Computed values

DFT-HSE06 gives SnSeS (P21/c, monoclinic) a calculated band gap of 2.25 eV. In experiments on SnSeS (alloy, P-3m1), the band gap is 1.59 eV (nanostructure, diffuse reflectance). the study of doping limits (r2SCAN+rVV10, against HSE06's band edges) predicts that CdAlSbTe (Pca21, orthorhombic) has a p-type doping limit above the valence-band top of 0.26 eV and a n-type doping limit below the conduction-band bottom of 0.40 eV.